Simulation summary

* Ti-Ru-Ni-Al compound TiRu2NiAl2 [P4mm], Sn_Al (next to 5 Al, 4 Ni, 4 Ru and 1 Ti), substitution level 1/8: DFT (r2SCAN) DOS within ~0.4 eV of E_F 0.371 states/eV per atom
* copper indium hafnium oxide (CuInHf2O6) [R3], v_Hf^{0} (site 1 of 2), 40-atom supercell, referenced to the pure elements: PET-OMat-S+D3(BJ) (machine-learned potential) E_f 9.86 eV
* Sc2InN3 [Pmmn], (010) surface, 9.1 Å film: HSEsol ionization potential (IP) 4.42 eV
* AlBN2 [R3m], v_Al^{0}, 64-atom supercell, referenced to the pure elements: TPSS (remark: doubtful: it includes the strain energy of another functional's geometry) E_f 7.19 eV
* La2Pd3AuAs4 [P-4m2]: hybrid DFT (HSE06) DOS within ~0.4 eV of E_F 0.286 states/eV per atom
* In6P2AsSb3 [Pmm2], In_i^{0}, 24-atom supercell, referenced to the pure elements: DFT (PBEsol) (remark: doubtful) E_f 1.43 eV
* ScO2 [C2/m], P substituting for O (next to 4 Sc), 1 in 16: DFT (PBEsol) net μ_spin per cell 1 μB, maximum local spin moment 0.161 μB
* strontium gallium tantalum oxide (SrGaTaO5) [C2/c]: MACE-MPA-0+D3(BJ) (machine-learned potential) G_H 46.11 GPa, VRH-averaged elastic modulus E 121.2 GPa, VRH Poisson's ratio 0.315, aggregate compressional wave velocity V_P 5.218 km s⁻¹, v_t (polycrystal) 2.713 km s⁻¹, Debye characteristic temperature from elastic data 376.3 K
* Ta-Cr compound TaCr2 [Fd-3m], Mo_Ta, with 12.5% molybdenum: HISS DOS within ~0.4 eV of E_F 0.586 states/eV per atom
* Fe [Fm-3m]: DFT (r2SCAN) (remark: doubtful) volume 12.1 Å^3/atom [measured: Fe (Im-3m): volume = 11.70 Å³/atom (8 K, diffraction)]
* Cr2In4SeS7 [Cm]: PET-OMat-S (machine-learned potential) v_t (polycrystal) 2.045 km s⁻¹, Debye characteristic temperature from elastic data 241.2 K
* cesium platinum oxide (Cs3PtO4) [I4/mmm]: MACE-MPA-0 (machine-learned potential) (remark: without LO-TO splitting) highest Γ-point phonon frequency 700 cm-1
* W4Mo2C3 [Cm], neutral W vacancy (site 1 of 3), 27-atom cell: DFT (r2SCAN) mean radial shift ⟨Δr⟩ of the defect's first neighbours (negative if inward) -0.051 angstrom, maximum atomic displacement in the host lattice 0.124 angstrom
* lanthanum tantalum nitride (La3Ta2N6) [I4/mmm], (101) slab, 4.0 Å slab: DFT (PBEsol) work function 2.26 eV
* (010)-oriented Ba2SeTe surface [Pmmn], 13.5 Å slab: DFT (r2SCAN) electron affinity (EA) 2.32 eV
* barium nickel gold phosphide (BaNiAuP) [P4/nmm]: MVS DOS within ~0.2 eV of E_F 0.683 states/eV per atom